Calculated properties

Q: What does DFT-LDA give for PdCrO2 (space group R-3m)?
A: The volume is 10.2 Å³/atom.

Task: estimate the BEEF-vdW result for cubic BaZrO3 (space group Pm-3m).
Answer: elastic constant C33 284 GPa, elastic constant C44 85.9 GPa and elastic constant C66 85.9 GPa

Q: What does vdW-DF3-opt2 give for red bronze KMo$_3$O$_9$ (space group C2/m)?
A: The lattice constant a is 14.284 Å, the lattice constant b is 7.697 Å, the lattice constant c is 6.385 Å and the cell angle β is 92.44 degrees.

Experiment gives CdGeP2 (I-42d) a formation enthalpy of -97.2 kJ/mol, or -0.252 eV/atom.
Q: What does DFT (PBE) give for cadmium germanium phosphide chalcopyrite?
A: The energy of formation is -0.12 eV/atom.

In experiments on MgTi2O5 (Cmcm), the Young's modulus is 250 GPa (298 K).
Task: estimate the BLYP result for karrooite (MgTi2O5) (space group Cmcm).
Answer: isotropic shear modulus 70.3 GPa, isotropic Young's modulus 183 GPa, isotropic Poisson's ratio 0.301, elastic constant C11 286 GPa, elastic constant C12 136 GPa and elastic constant C13 99.2 GPa

When Cd1 Cs1 Te3 Tm1 (Cmcm) is measured, the band gap is 2.01 eV (orthorhombic).
Q: What does G0W0@HSE06 give for Cd1 Cs1 Te3 Tm1 (space group Cmcm) (lattice parameters and atomic positions from r2SCAN+rVV10) (remark: 4f levels left out)?
A: The computed least direct gap is 3.01 eV.

In the lab, ThOTe (P4/nmm) shows an optical gap of 1.45 eV (at an unstated temperature, by optical absorption, on a single crystal).
Task: estimate the HISS result for thorium oxytelluride (ThOTe) (space group P4/nmm) (with r2SCAN cell and atomic positions) (remark: it relaxed far from the starting structure).
Answer: computed least direct gap 1.74 eV

Task: estimate the optB86b-vdW result for Cl3 Cs1 In1 (space group I4/m).
Answer: energy of formation -1.68 eV/atom

In experiments on LuVO4 (I41/amd), the volume is 12.80 Å³/atom (298 K, diffraction).
Q: What does BLYP give for zircon lutetium orthovanadate?
A: The volume is 13.5 Å³/atom.

Task: estimate the BLYP result for CuAs2O4 (space group P42/mbc) (remark: it relaxed far from the starting structure).
Answer: elastic constant C33 107 GPa, elastic constant C44 2.8 GPa and elastic constant C66 2.2 GPa

In experiments on RbAg2SbS4 (P3221), the volume is 26.49 Å³/atom (diffraction).
Task: estimate the HSEsol result for RbAg2SbS4 (space group P3221).
Answer: volume 26.1 Å³/atom

Task: estimate the HSEsol result for γ-TiAl (space group P4/mmm).
Answer: spin moment of Ti 0.93 μB

In the lab, LaTe3 (Cmcm) shows a = 4.404, c = 4.421 Å (single crystal, synchrotron X-ray diffraction, on the paper's own axes).
Task: estimate the optB88-vdW result for lanthanum tritelluride (LaTe$_3$) (space group Cmcm).
Answer: lattice constant a 4.443 Å, lattice constant b 26.663 Å and lattice constant c 4.444 Å

Measurements on Ag1 Gd1 Ge1 (P-62m) find a volume of 20.92 Å³/atom (diffraction).
Q: What does r²SCANh give for Ag1 Gd1 Ge1 (space group P$\bar{6}$2m)?
A: The volume is 21.1 Å³/atom.

When DyAs (Fm-3m) is measured, a = 5.79 Å (NaCl type, 298 K).
Q: What does AM05 give for NaCl-type dysprosium arsenide?
A: The lattice constant a is 5.732 Å.

Q: What does DFT (PBE) give for rock-salt hafnium monocarbide?
A: The volume is 12.6 Å³/atom.

Task: estimate the PBE0 result for T′-neodymium cuprate (space group I4/mmm) (remark: in its own antiferromagnetic order; 4f moments left out).
Answer: net moment 0.00 μB/atom

In the lab, Na2S2 (P63/mmc) shows a = 4.494, c = 10.228 Å (β, Li2O2 type, X-ray diffraction).
Task: estimate the DFT (PBEsol) result for β-Na2S2 (space group P63/mmc).
Answer: lattice constant a 4.463 Å and lattice constant c 10.076 Å

In the lab, BaTiSi3O9 (P-6c2) shows a bulk modulus of 117.9 GPa (benitoite, low-pressure hexagonal, single crystal, single-crystal X-ray diffraction compression).
Q: What does LAK give for benitoite (BaTiSi$_3$O$_9$)?
A: The bulk modulus is 123 GPa.

As measured, TiC (Fm-3m) has a = 4.327 Å (NaCl type, bulk).
Task: estimate the rev-vdW-DF2 result for rock-salt titanium monocarbide (space group Fm$\bar{3}$m).
Answer: lattice constant a 4.317 Å

When ErPO4 (I41/amd) is measured, a = 6.851, c = 5.997 Å (xenotime, single crystal, single-crystal X-ray diffraction).
Task: estimate the HSEsol result for zircon-type erbium orthophosphate.
Answer: lattice constant a 6.791 Å and lattice constant c 5.925 Å

Q: What does vdW-DF-cx give for C15 ZrZn2 (space group Fd-3m)?
A: The spin moment of Zr is 0.49 μB.

Task: estimate the r²SCAN, corrected for spin-orbit coupling result for vacancy-ordered double perovskite cesium hexaiodotellurate.
Answer: energy of formation -0.94 eV/atom

Q: What does HSE06+D3 give for A15 V3Ga (space group Pm-3n) (remark: in its own antiferromagnetic order)?
A: The net moment is 0.00 μB/atom.

In the lab, Li2WO4 (R-3) shows a formation enthalpy of -1603.7 kJ/mol, or -2.3745 eV/atom (hexagonal, 298 K).
Task: estimate the optB88-vdW result for lithium tungsten oxide (Li$_2$WO$_4$) (space group R$\bar{3}$).
Answer: energy of formation -2.49 eV/atom

In the lab, Nb3Sn (Pm-3n) shows a Young's modulus of 130 GPa (A15, polycrystal, 300 K, reacted layer, about 1-2 at.% Cu, slightly Sn-poor, vibrating reed), a C11 of 253.8 GPa (single crystal, 300 K, ultrasonic velocity) and a C12 of 112.4 GPa (single crystal, 300 K, 24.5 at.% Sn, ultrasonic).
Task: estimate the revPBE+D3 result for A15 Nb3Sn (space group Pm-3n).
Answer: isotropic shear modulus 45.1 GPa, isotropic Young's modulus 125 GPa, isotropic Poisson's ratio 0.386, elastic constant C11 257 GPa, elastic constant C12 146 GPa and elastic constant C13 146 GPa

As measured, LaGaO3 (Pnma) has a bulk modulus of 165 GPa (second-order Birch-Murnaghan fit to published V-P data).
Q: What does optB88-vdW give for orthorhombic lanthanum gallate (space group Pnma)?
A: The bulk modulus is 162 GPa.

Task: estimate the MACE-MPA-0 (a learned potential that was trained on PBE), at its own relaxed structure and not DFT's result for Pt3 Ta1 (space group P2$_1$/m).
Answer: energy of formation -0.72 eV/atom

Task: estimate the HSEsol result for Cs4 Ge1 P4 Se12 (space group Pca2$_1$).
Answer: computed least direct gap 2.42 eV

In experiments on BaHgS2 (Pmc21), the volume is 27.86 Å³/atom (296 K, diffraction).
Q: What does MS2 give for BaHgS2 (space group Pmc21)?
A: The volume is 28.1 Å³/atom.

Task: estimate the HISS result for Cs2 Hg3 I8 (space group Cm) (lattice parameters and atomic positions from r2SCAN+rVV10).
Answer: computed band gap 2.95 eV

In the lab, MgMoO4 (C2/m) shows a formation enthalpy of -341.2 kcal/mol, or -2.466 eV/atom (298 K, EMF).
Task: estimate the HSEsol result for wolframite-type magnesium molybdate.
Answer: energy of formation -2.35 eV/atom